Simulation summary

- B5N2PAs2 (space group Cm): DFT-r2SCAN E<sub>f</sub> -0.10 eV per atom
- Ca<sub>2</sub>WS<sub>5</sub> (space group C2): DFT-r2SCAN (remark: without LO-TO splitting) highest-frequency Γ mode without LO–TO splitting 476 cm^-1
- AgAlSe<sub>2</sub> (space group P-4m2), biaxially strained by +2.4% in the (001) plane, cell otherwise fixed: MACE-MPA-0+D3(BJ) (machine-learned potential) strain energy 9.292 meV atom⁻¹, mean in-plane normal stress in the tension-positive convention 2.439 GPa
- BaAgAu<sub>2</sub>Zn (space group I-4m2): DFT-HSE06 calculated bandgap energy 0.00 eV
- Na<sub>3</sub>HgF<sub>6</sub> (space group R3), at 12 gigapascals: DFT-r2SCAN (remark: doubtful: a missing or small moment may come from starting with too little spin, or none) calculated bandgap energy 0.00 eV
- Ca<sub>3</sub>Ag<sub>2</sub>Ga (space group P4/mmm): DFT-HSE06 wavenumber of the lowest-lying optical phonon at the Brillouin zone centre (negative if imaginary) 61.45 cm^-1
- ScPtPdIn (space group F-43m): DFT-r2SCAN atomic volume 17.4 A^3/atom
- Ti<sub>5</sub>Ru (space group Cmmm), under uniaxial strain of +2% in the [100] direction: DFT-r2SCAN d<sub>max</sub> from Ru to its first coordination shell 2.773 Å, mean lateral strain ε<sub>lat</sub> -0.501 %
- AcBr<sub>2</sub>I (space group Cmcm), under uniaxial strain of +2% in the [010] direction: DFT-r2SCAN d<sub>max</sub> from Br to its first coordination shell 4.038 Å, mean lateral strain ε<sub>lat</sub> -0.438 %
- IF<sub>3</sub> (space group Cmc2<sub>1</sub>): DFT (LDA) (remark: doubtful) wavenumber of the lowest-lying optical phonon at the Brillouin zone centre (negative if imaginary) 101.7 cm^-1
- NiAs-type MgSe, +1% (0001) biaxial strain: DFT-HSE06 calculated bandgap energy 3.30 eV; vs experimental value: unstrained MgSe (zinc blende, F-43m): band gap = 4.05 eV (300 K)
- Sc<sub>3</sub>Au<sub>2</sub>Rh (space group P4/mmm): DFT-PBEsol (remark: without LO-TO splitting) highest-frequency Γ mode without LO–TO splitting 256 cm^-1
- BaMg2Bi2 (space group I4/mmm): MS2 calculated bandgap energy 0.00 eV
- RbSrMgIn (space group F-43m), using the BaSrMgIn cell parameters: DFT-r2SCAN mean nearest-neighbour distance 3.642 Å, average Rb-site bond length (8 nearest neighbors) 3.642 Å
- KRbIn₂As₂O (space group Cm, No. 8), +1.5% shear deformation between [010] and [100]: PET-MAD-S 1.6 (machine-learned potential) wavenumber of the lowest-lying optical phonon at the Brillouin zone centre (negative if imaginary) 68.21 cm^-1
- CaMgTl<sub>2</sub>Br<sub>6</sub> (space group R-3): DFT-r2SCAN E<sub>f</sub> -1.69 eV per atom
- KGeP (space group R3m): DFT (LDA) c<sub>13</sub> 18.49 GPa, c<sub>33</sub> 79.57 GPa, c<sub>44</sub> 25.07 GPa, polycrystalline Poisson's ratio ν (Hill average) 0.221, longitudinal sound velocity v<sub>l</sub> (polycrystalline) 4.979 km/s, speed of sound (shear waves, polycrystal) 2.978 km/s
- Bi<sub>2</sub>SnO<sub>5</sub> (space group Cmc2<sub>1</sub>): DFT-HSE06 calculated direct gap E<sub>g</sub>,dir 3.222 eV
- Cu<sub>2</sub>SiS<sub>3</sub> (space group Cmc2<sub>1</sub>), -2% (001) biaxial strain: mTASK calculated bandgap energy 2.03 eV; vs experimental value: unstrained Cu2SiS3 (phase not stated): band gap = 2.56 eV
- cubic ReO<sub>3</sub>, uniaxial ε_[111] = +1.5%, ε<sub>⊥</sub> = 0: DFT-r2SCAN ρ<sub>0λ</sub> within the basal plane 13.26 10⁻¹⁶ Ω m², ρλ along the c-axis 12.91 10⁻¹⁶ Ω m², strain energy 3.351 meV atom⁻¹, σ (uniaxial, tension positive) 5.352 GPa
- ZrV2C2 (space group R-3m): DFT-HSE06 calculated bandgap energy 0.00 eV
- hcp Au, uniaxial ε_[11-20] = +1%, ε<sub>⊥</sub> = 0: EAM (force field) (remark: without LO-TO splitting) highest-frequency Γ mode without LO–TO splitting 127 cm^-1
- NiSiP (space group F-43m), using the NiAlP cell parameters: DFT-r2SCAN mean nearest-neighbour distance 2.352 Å, average Si-site bond length (4 nearest neighbors) 2.352 Å
- MgCd<sub>5</sub>ZnTe<sub>7</sub> (space group R3m): MACE-MPA-0 (machine-learned potential) atomic volume 35.5 A^3/atom
- SnTi<sub>3</sub>C<sub>2</sub>Ge<sub>2</sub> (space group Pmm2): DFT-PBEsol mass density 5.002 g/cc, mean nearest-neighbour distance 2.165 Å, lattice parameter a 3.310 Å, b 3.347 Å, c 12.93 Å, average Ti-site bond length (2 nearest neighbors) 1.972 Å
- Ca3Sc2O6 (space group I4/mmm): r2SCAN+D3(BJ) E<sub>f</sub> -3.41 eV per atom
- WMoPt<sub>2</sub> (space group Pmm2): DFT-PBEsol wavenumber of the lowest-lying optical phonon at the Brillouin zone centre (negative if imaginary) 94.40 cm^-1, electron-phonon coupling strength λ 0.410, electronic mean free path ℓ at 300 K 5.737 nm
- Al<sub>8</sub>AsN<sub>7</sub> (space group F-43m): SCAN+rVV10 (remark: doubtful: the gap is so narrow that the bands may be inverted) reciprocal of the direction-averaged inverse hole effective mass 0.473 m₀
- Ca<sub>2</sub>NH (space group P-3m1): LAK atomic volume 16.6 A^3/atom; vs experimental value: Ca2NH (Fd-3m): volume = 16.28 Å³/atom (293 K, diffraction)
- AgAsS (space group Pnma): DFT-PBEsol atomic volume 22.7 A^3/atom
- Y<sub>2</sub>ScAg<sub>3</sub>O<sub>6</sub> (space group C2/m): DFT-HSE06 calculated direct gap E<sub>g</sub>,dir 3.740 eV
- KLiTe (space group P-6m2): DFT-PBEsol wavenumber of the lowest-lying optical phonon at the Brillouin zone centre (negative if imaginary) 91.90 cm^-1, direction-averaged optical dielectric constant 4.386, average lattice thermal conductivity at 300 K 1.679 W/m-K, κ<sub>lat</sub> ⊥ c at 300 K 2.080 W/m-K, phonon thermal conductivity along the c-axis at 300 K 0.878 W/m-K, average κ<sub>L</sub> at 300 K (isotopically pure) 1.780 W/m-K